| Formula | Symmetry | Case | measured | Theory | Remark | Result |
|---|---|---|---|---|---|---|
| MgPd4Zn2Ga | Cmmm | at p = 16 GPa | - | r2SCAN meta-GGA | - | largest Zn–ligand distance in the first coordination shell 2.961 Å; volume strain εV -8.362 % |
| Fe3S4 | R-3m | - | volume = 17.13 Å³/atom (diffraction) | r2SCAN+rVV10 | doubtful | volume per atom 15.2 A^3/atom |
| La4SbAs2Te | P2/m | - | - | HSE12 | - | calculated electronic band gap 0.00 eV |
| ordered Cd0.25Hg0.75S | P-43m | - | - | HSE06 hybrid DFT | - | single-crystal elastic constant C44 27.27 GPa; Poisson's ratio (Voigt–Reuss–Hill average) 0.361; longitudinal acoustic velocity (polycrystalline average) 3.518 km/s; shear sound speed (polycrystalline) 1.642 km/s; elastic Debye temperature θD 186.2 K |
| Ni2Fe | P2/m | +1.8% [010]/[001] shear strain | - | optPBE-vdW | - | density of electronic states g(E) within roughly 0.2 eV on either side of the Fermi level 0.912 states/eV per atom; spin polarisation near the Fermi level -62.47 %; largest atomic spin magnetic moment 2.571 μB |
| Tl8Al | I4/mmm | - | - | GGA-PBEsol | - | volume per atom 27.5 A^3/atom |
| Hf3ZrO8 | R-3m | - | - | GGA-PBEsol | - | ΔEf -3.59 eV per atom |
| Nb3InC | Cmcm | - | - | r2SCAN meta-GGA | - | mass density 8.235 g/cm³; mean NN distance 2.315 Å; length of lattice vector a 3.207 Å; b-axis lattice constant 11.51 Å; c 8.863 Å; mean bond length between the In site and its 8 nearest neighbours 2.925 Å |
| LiNCO | R3m | - | - | r2SCAN meta-GGA | - | εs 7.8 |
| ThOF2 | Pmmn | - | - | GGA-PBEsol | - | hole effective mass (harmonic mean over directions) 0.973 m0 |
| Ni3Si | Fm-3m | - | Ni3Si (Pm-3m): band gap = 0 eV (metallic, no gap) | WC | - | calculated electronic band gap 0.00 eV |
| La6Al2NO | Fm-3m | -2% biaxial strain in the (110) plane | - | GGA-PBEsol | - | volume per atom 24.3 A^3/atom |
| BeMg3S2Se2 | R3m | (10-10) in-plane biaxial strain of -2.25% | - | rSCAN | doubtful | electron band mass 0.27 m0 |
| CaZn2O3 | Pmmn | - | - | HSE06 hybrid DFT | - | calculated electronic band gap 3.42 eV |
| WRu8 | I4/mmm | +4.5% shear strain between [001] and [110] | - | r2SCAN meta-GGA | - | mean NN distance 2.630 Å; shortest Ru–X distance (X in the first shell) 2.628 Å; largest Ru–ligand distance in the first coordination shell 2.789 Å |
| TaTiPtAl3 | P-3m1 | P-3m1 order with 62% unlike pairs | - | EAM (force field) | doubtful: it relaxed to a cell whose proportions differ from the given one's by over 8% | shear sound speed (polycrystalline) 1.699 km/s; elastic Debye temperature θD 224.0 K |
| CdHgSe2 | I-42d | - | - | GGA-PBEsol | - | volume per atom 28.6 A^3/atom |
| PbGe2SSe2 | Imm2 | - | - | r2SCAN meta-GGA | - | electron band mass 0.18 m0 |
| Sr6TaO8 | Fm-3m | - | - | GGA-PBEsol | - | volume per atom 17.2 A^3/atom |
| Hf3Ge2 | P4/mbm | at p = 10 GPa | - | HSE03 | - | volume per atom 17.7 A^3/atom |
| Sr4PBiS | I4mm | at p = 1 GPa | - | r2SCAN meta-GGA | - | volume per atom 34.5 A^3/atom |
| HfZrAsP | P-6m2 | - | - | TM | - | calculated electronic band gap 0.00 eV |
| W2MoS2Se2Te2 | P3m1 | (0001) in-plane biaxial strain of +3% | - | r2SCAN+D3(BJ) | - | lattice strain perpendicular to the (0001) planes -1.128 % |
| ordered In0.5Al0.5BP2 | P3m1 | (0001) in-plane biaxial strain of -4.5% | - | vdW-DF-C09 | - | calculated electronic band gap 0.00 eV |